Computed values

Formula, Space group, System, experiment, Theory, Bulk modulus [GPa]
ordered Ba₀.₅Ca₀.₅HfO₃, "Fm3̄m, cubic", -, -, PBEsol, 177
TaC, "F4̄3m, cubic", -, "TaC (rock salt, Fm-3m): bulk modulus 283 GPa (single crystal, from measured single-crystal elastic constants)", PBEsol, 237
ordered Na₁.₅Li₁.₅Sb, "P3m1, trigonal", -, -, PET-MAD-S 1.6 (machine-learned potential), 21
ordered InTe₀.₅Se₀.₅, "R3m, rhombohedral", -, -, PBE+D3(BJ), 25
ScInAl2N4, P4/mmm, -, -, PET-OMat-S+D3(BJ) (machine-learned potential), 209
hexagonal ZnSe, -, -, ZnSe (F-43m): bulk modulus 59.5 GPa, r2SCAN+D3(BJ), 68
ordered Na₀.₅Li₀.₅FeO₂, "P2/m, monoclinic", -, -, MACE-MPA-0 (machine-learned potential), 125
CaSb₂TiS₆, "R3, rhombohedral", -, -, SevenNet-l3i5 (machine-learned potential), 27
Mg2SnPI3, P4/mmm, -, -, SevenNet-l3i5 (machine-learned potential), 43
GaCuBaP₂, "I4̄m2, tetragonal", -, -, SevenNet-0 (machine-learned potential), 49
Zn₂Mg₅O₇, "C2/m, monoclinic", -, -, MACE-MPA-0+D3(BJ) (machine-learned potential), 164
Zn4SeTe3, P3m1, -, -, SevenNet-l3i5 (machine-learned potential), 46
Sc₂YN₃, "C2/m, monoclinic", -, -, PET-OMat-S+D3(BJ) (machine-learned potential), 186
ordered InP₀.₂₅As₀.₇₅, "I4̄2m, tetragonal", -, -, PET-OMAD-S (machine-learned potential), 55
Au, "Fm3̄m, cubic", -, "bulk modulus 167 GPa (fcc, ultrasonic)", PET-MAD-S 1.6 (machine-learned potential), 118
orthorhombic PdS₂, -, -, -, rVV10, 48
Al₃Li₂La, "P6/mmm, hexagonal", -, -, MACE-MPA-0 (machine-learned potential), 54
ordered Sn₀.₃₇₅Ge₀.₃₇₅Si₀.₂₅, "P3m1, trigonal", -, -, GFN1-xTB (tight binding), 54
LuYAl2O6, P4/mmm, -, -, MACE-MPA-0 (machine-learned potential), 197
GaAlO3, Pm-3m, -, -, PBEsol, 184
MnCl₂, "R3̄m, rhombohedral", on the lattice of CoCl2, unstrained MnCl2 (R-3m): bulk modulus 17.8 GPa, rVV10, 45
MgGeNSb, "P3m1, trigonal", -, -, PBE, 49
SnAuMg, "F4̄3m, cubic", on the lattice of MgCuSn, -, PET-OMAD-S (machine-learned potential), 132
PbSi₇C₈, "Pm, monoclinic", -, -, PBEsol, 202